Simulation summary

PET-OMAD, Reuss's bound at 300 K, on a structure that the potential relaxed and DFT didn't run on orthorhombic Cd2SiO4 (Fddd, #70) finished: compression modulus = 113 GPa [expt.: bulk modulus 119.2 GPa (single crystal, 298 K, single-crystal X-ray diffraction in a diamond-anvil cell to 9.51 GPa)]